Crystal, Space group, Case, measured, Functional, Volume [Å³ per atom]
face-centered cubic strontium, -, -, volume = 56.32 Å³/atom (diffraction), SevenNet-l3i5 (machine-learned potential), 55
tetragonal ThSbTe, #129, -, -, GGA-PBEsol, 29
AgCu2Sn, P-6m2, +0.8% biaxial strain in the (0001) plane, -, r2SCAN meta-GGA, 18
tetragonal Nd2Mn2In, #127, -, -, GGA-PBE, 24
SnBiSbSe4, I-4m2, -, -, PET-OMAD-S+D3(BJ) (machine-learned potential), 27
trigonal TiSi2C2Sn, #156, -, -, GGA-PBEsol, 14
monoclinic Ga3InO6, #8, -, -, WC, 12
WC-type tantalum monocarbide, #187, -, TaC (Fm-3m): volume = 11.04 Å³/atom (diffraction), optB88-vdW, 12
orthorhombic Zn3S2Se, #21, -, -, PBE+D3(BJ), 18
B2 AlRu, Pm-3m, -, volume = 13.39 Å³/atom (diffraction), PET-OMat-S (machine-learned potential), 14
tetragonal CuIn4, #139, +1.5% uniaxial strain along [100], -, GGA-PBE, 24
monoclinic ZnC2Se2, #7, -, -, GGA-PBEsol, 15